We ran PBE on IrPtSi4 in P4/mmm and found that its electronic DOS in a window of about ±0.2 eV centered on the Fermi energy is 0.205 states/eV per atom.
When Ti3Cr3S in Cm (+1.6% biaxial strain in the (010) plane) is calculated with vdW-DF-cx, the electronic DOS in a window of about ±0.2 eV centered on the Fermi energy is 0.731 states/eV per atom.
Measurements on SrRuO3 (perovskite, Pnma) find an ordered moment of 1.4 μB (for Ru, neutron diffraction). When cubic perovskite SrRuO3 is calculated with PBEsol, the electronic DOS in a window of about ±0.2 eV centered on the Fermi energy is 0.598 states/eV per atom, the spin polarization around the Fermi energy is 10.30 % and the maximum site-projected spin moment is 1.014 μB.
When Pb2GeSi5 in Cm (-3% uniaxial strain along [010], other dimensions held) is calculated with r²SCAN+rVV10, the electronic DOS in a window of about ±0.2 eV centered on the Fermi energy is 0.073 states/eV per atom.
When FePtPd in Imm2 is calculated with PBE+rVV10L, the electronic DOS in a window of about ±0.2 eV centered on the Fermi energy is 0.717 states/eV per atom, the mean Fermi velocity ⟨v_F⟩ is 4.107 10⁵ m/s, the spin polarization around the Fermi energy is -37.39 % and the maximum site-projected spin moment is 3.098 μB.
When YH3 in Fm-3m (+1.2% biaxial strain in the (001) plane) is calculated with PBE, the electronic DOS in a window of about ±0.2 eV centered on the Fermi energy is 0.072 states/eV per atom.
We ran PBEsol on Cs3Sb in P63/mmc (remark: doubtful) and found that its electronic DOS in a window of about ±0.2 eV centered on the Fermi energy is 0.176 states/eV per atom.
We ran PW91 on Ag2Ni3Sn2 in C2/m (-2.4% biaxial strain in the (001) plane) and found that its electronic DOS in a window of about ±0.2 eV centered on the Fermi energy is 0.597 states/eV per atom.
Measurements on Ni (Fm-3m) find an ordered moment of 0.62 μB (for Ni, neutron scattering). When face-centered cubic Ni is calculated with LDA, the electronic DOS in a window of about ±0.2 eV centered on the Fermi energy is 1.669 states/eV per atom, the mean Fermi velocity ⟨v_F⟩ is 2.840 10⁵ m/s, the spin polarization around the Fermi energy is -78.96 % and the maximum site-projected spin moment is 0.644 μB.
When Mn3Ru3Sn2 in P4mm (on the lattice of Mn3Co3Sn2) is calculated with PBE, the electronic DOS in a window of about ±0.2 eV centered on the Fermi energy is 0.985 states/eV per atom, the spin polarization around the Fermi energy is 7.33 % and the maximum site-projected spin moment is 2.430 μB.
We ran r2SCAN on InSn in Cmme (ε_biax = -3% in the (100) plane) (remark: doubtful: the k-mesh, or the interpolation on it, may be too coarse) and found that its electronic DOS in a window of about ±0.2 eV centered on the Fermi energy is 0.495 states/eV per atom and its mean Fermi velocity ⟨v_F⟩ is 10.29 10⁵ m/s.
When SrCdDySbO6 in F-43m is calculated with r2SCAN, the electronic DOS in a window of about ±0.2 eV centered on the Fermi energy is 0.555 states/eV per atom, the spin polarization around the Fermi energy is -91.41 % and the maximum site-projected spin moment is 5.006 μB.